Calculated properties

Calculations on NbTaCN (P3m1) with DFT (LDA) yield a cell volume per atom of 13.1 A^3/atom.

When unstrained SiC (P63mc) is measured, the volume is 10.34 Å³/atom (diffraction). With PET-OMAD-S (machine-learned potential), we obtain for 2H-silicon carbide ((10$\bar{1}$0) biaxial strain, ε = +1.5%) a cell volume per atom of 10.6 A^3/atom.

When GeO2 (P42/mnm) is measured, the volume is 9.21 Å³/atom (diffraction). Calculations on GeO$_{2}$ (germanium dioxide) (I4$_{1}$/amd) with DFT (LDA) yield a cell volume per atom of 10.1 A^3/atom.

In experiments on NiAl (Pm-3m) at ambient pressure, the volume is 11.96 Å³/atom (diffraction). Calculations on B2 nickel monoaluminide (Pm$\bar{3}$m) (pressurized to 5 GPa) with DFT-PBEsol yield a cell volume per atom of 11.4 A^3/atom.

Experimentally, In (I4/mmm) has a volume of 25.49 Å³/atom (diffraction). Calculations on In (indium) (I4/mmm) with DFT-PBE yield a cell volume per atom of 27.5 A^3/atom.

With DFT (LDA), we obtain for TiW$_{3}$ intermetallic (P4/mmm) a cell volume per atom of 15.3 A^3/atom.

Calculations on ZrVB2 (P4/mmm) with DFT-PBEsol yield a cell volume per atom of 11.9 A^3/atom.

In the lab, unstrained LiZnN (F-43m) shows a volume of 9.67 Å³/atom (diffraction). With DFT-PBEsol, we obtain for Nowotny–Juza lithium zinc nitride ((111) biaxial strain, ε = +3%) a cell volume per atom of 10.0 A^3/atom.

Calculations on B$_{2}$NP (Amm2) (uniaxial strain ε = -4.5% along [100]) with GFN1-xTB (tight binding) yield a cell volume per atom of 10.4 A^3/atom.

As measured, ZnCu (Pm-3m) has a volume of 12.77 Å³/atom (diffraction). Calculations on β-brass (ZnCu) with DFT-PBE yield a cell volume per atom of 13.1 A^3/atom.

In the lab, GeTe (Fm-3m) shows a volume of 27.27 Å³/atom (diffraction). Calculations on alpha-germanium telluride with DFT (LDA) yield a cell volume per atom of 25.3 A^3/atom.

With PET-OMAD-S (machine-learned potential), we obtain for AuAg2In (P-3m1) a cell volume per atom of 18.1 A^3/atom.